HSE run on KLaTiO4(100) slab (space group P4/nmm, #129), d_slab = 9.5 Å finished: ionization potential (IP) = 5.3 eV
PBE+D3(BJ) run on β-gallium monosulfide (space group P6_3/mmc, #194), 2D sheet, 4-layer-thick film finished: ionization potential (IP) = 5.7 eV [experimental value: GaS (P63/mmc): ionisation energy 6.5 eV (ultraviolet photoemission in ultrahigh vacuum)]
LAK run on rhombohedral CrCl3 (space group R-3), sheet, 2 layers finished: ionization potential (IP) = 7.6 eV
HSE06@PBE run on Hf2ZrSe6 (space group P-31m), sheet, 1 layer finished: ionization potential (IP) = 5.9 eV
HSE run on ordered AlP0.5As0.5(11-20) slab (space group P3m1, #156), d_slab = 5.9 Å finished: ionization potential (IP) = 6.0 eV
GGA-PBE run on 2H-tungsten(IV) telluride, 2D sheet, 3-layer-thick film finished: ionization potential (IP) = 4.7 eV
HSE06@PBE run on SnPt2S2Se4 (space group C2, #5), 2D sheet, 2-layer-thick film finished: ionization potential (IP) = 6.3 eV
PBE+D3 run on Bi3SbSeTe5 (space group Cm), (010) surface, 4.3 Å film finished: ionization potential (IP) = 5.0 eV
GGA-PBEsol run on B1 strontium monoxide(001) slab, d_slab = 10.3 Å finished: ionization potential (IP) = 3.6 eV
HSE06@PBE run on Ga2AlAs2Sb (space group Cm), (010) surface, 8.4 Å film finished: ionization potential (IP) = 5.3 eV
WC run on indium(II) telluride(110) slab (space group C2/m, #12), d_slab = 8.3 Å finished: ionization potential (IP) = 5.0 eV
r²SCAN run on wurtzite cadmium(II) telluride(10-10) slab, d_slab = 4.0 Å finished: ionization potential (IP) = 5.6 eV [experimental value: CdTe (F-43m): ionisation energy 5.9 eV (sum of gap and electron affinity)]
LDA run on 4H-PbI2 (space group P63mc), sheet, 2 layers finished: ionization potential (IP) = 6.2 eV
HSE06@PBE run on Al3As2Sb(11-20) slab (space group P3m1, #156), d_slab = 8.3 Å finished: ionization potential (IP) = 5.4 eV
SCAN run on ordered Ga0.5Al0.5N(11-20) slab (space group P3m1, #156), d_slab = 9.4 Å finished: ionization potential (IP) = 6.1 eV
GGA-PBEsol run on thortveitite (scandium pyrosilicate) (space group C2/m, #12), (110) facet, d_slab = 5.1 Å finished: ionization potential (IP) = 7.0 eV